1. OsNbO₄ (No. 30): r²SCAN heat of formation -2.01 eV per atom
2. beta-Ni₂P₂O₇: r²SCAN+U modulus of rigidity 69 GPa, Young's modulus 178 GPa
3. Sc5C2 (R-3m): r²SCAN (remark: the magnetic order is undecided) maximum atomic magnetic moment μ_max 0.48 μ_B, magnetic polarization J 0.00 T, unsigned degree of spin polarisation at EF 0.00 %, lowest energy among non-FM spin configurations, referenced to FM -1 meV per magnetic atom
4. β-MnSe: HSE06 calculated Eg 3.26 eV; vs measured: MnSe (F-43m): band gap = 3.4 eV (film)
5. ErFeZn₂ (No. 160): r²SCAN heat of formation -0.24 eV per atom
6. Fe₆CoPt₂ (No. 139): r²SCAN modulus of rigidity 61 GPa, Young's modulus 167 GPa
7. ZnP₂S₆ (No. 122): r²SCAN volumetric mass density 2.60 g/cc, decomposition energy (negative if stable) 15 meV per atom, energy of cohesion 3.27 eV per atom
8. Sc4Se5 (P-1): r²SCAN+rVV10 net magnetization 0.00 μ_B/atom
9. Mo₂O₅ (No. 59): r²SCAN+U volume per atom 13.8 Å³ per atom
10. cubic RuSe₂: r²SCAN+rVV10 modulus of rigidity 106 GPa, Young's modulus 259 GPa
11. CuGe₂O₅ (No. 51): r²SCAN+rVV10 heat of formation -1.52 eV per atom
12. Au₂GeMoO₆ (No. 5): r²SCAN net magnetization 0.00 μ_B/atom